compound  space group  system  theory  remark  result  measured
A15 trivanadium silicide  Pm-3n, #223  -  r²SCAN  -  energy of formation -0.50 eV per atom  formation enthalpy -37 kcal/mol (A15, 298 K)
HfZrTa4Mo2C6  Pm, #6  -  r²SCAN  -  volume 12.4 Å³ per atom  -
ScRhIn5  P4/mmm, #123  -  PET-MAD-S 1.6 (machine-learned potential)  -  bulk modulus 71 GPa  -
Fe3Co2Al3  R3m, #160  under 6 GPa  PBEsol  -  density of states within about 0.2 eV of the Fermi level 0.654 states/eV per atom; spin polarisation near the Fermi level 38.05 %; largest spin moment on one atom 2.348 μB  -
Ca3Sc2Cr2As2O5  I4/mmm, #139  -  SevenNet-l3i5 (machine-learned potential)  -  lowest optical phonon at the zone centre (negative if imaginary) -128.4 cm⁻¹  -
Pb4MgSe3Te2  R-3m  -  PBE0  -  volume 29.6 Å³ per atom  -
Bi2TeO6  Cmce, #64  -2% isotropic strain within the (100) plane  r²SCAN  -  longest distance from O to its first shell of neighbours 2.322 Å; strain normal to the (100) plane 1.359 %  -
MnFe2Si  Fm-3m  -2% biaxial strain in the (001) plane  r²SCAN  -  net moment 1.60 μB per atom  unstrained MnFe2Si (Fm-3m): saturation moment per atom 0.525 μB (magnetization)
B31 nickel monosilicide  -  [001], [100] shear strain component = +3.6%  HSEsol  -  calculated band gap 0.00 eV  unstrained NiSi (Pnma): band gap 0 eV (metallic, no gap)
Cs2KRhF6  Fm-3m, #225  -  MS2  -  calculated band gap 2.95 eV  -
Cd3ZnO4  Cmmm  -  PBEsol  -  volume 12.3 Å³ per atom  -
BaCeMn2O6  P4/mmm  -  PBEsol  -  lattice constant a 3.857 Å; lattice constant c 7.728 Å; density 6.982 g/cm³; mean distance to the nearest neighbour 2.073 Å  -
TiTe5  Cmmm, #65  -  AM05  doubtful  density of states within about 0.2 eV of the Fermi level 0.748 states/eV per atom  -
NbWSe2Te2  P3m1  -0.5% biaxial strain in the (0001) plane  r²SCAN+rVV10  -  strain normal to the (0001) plane 0.239 %  -
Zr3Ni4Sb2As2  I-42m  -  r²SCAN  -  hole mass (harmonic mean over directions) 1.498 m_e  -
fct iron platinum  -  -  PBEsol+SOC  -  net moment 1.59 μB per atom  net moment 1.7 μB/atom
Cd2PbS3  P-3m1, #164  -  MACE-MPA-0 (machine-learned potential)  -  shear modulus (Hill average) 25.44 GPa; Young's modulus (Hill average) 67.34 GPa; elastic constant C11 93.36 GPa; elastic constant C12 47.60 GPa; elastic constant C13 48.09 GPa; elastic constant C33 98.84 GPa  -
MgHg5SeTe5  P3m1  -2.25% uniaxial strain along [1-100]  LDA  -  volume 32.1 Å³ per atom  -
Pt4Cu5Al3  P3m1, #156  -  HISS+SOC  -  density of states within about 0.4 eV of the Fermi level 0.252 states/eV per atom  -
InNbS3  P21/m  -  LDA  doubtful: it includes the strain energy of another functional's geometry  energy of formation -0.90 eV per atom  -
Cs2Cu2HfSe4  C2, #5  -  LDA  doubtful: it includes the strain energy of another functional's geometry  energy of formation -0.83 eV per atom  -
NpAlGa  P6/mmm, #191  +1.2% isotropic strain within the (0001) plane  TM  doubtful  density of states within about 0.4 eV of the Fermi level 1.285 states/eV per atom; spin polarisation near the Fermi level 16.64 %; largest spin moment on one atom 3.808 μB  -
CrCo4Rh2Pd  P-4m2, #115  -  PET-OMat-S (machine-learned potential)  -  volume 12.4 Å³ per atom  -
iridium diboride  Pmmn, #59  -  PET-OMat-S (machine-learned potential)  without LO-TO splitting  top optical phonon 730 cm⁻¹  -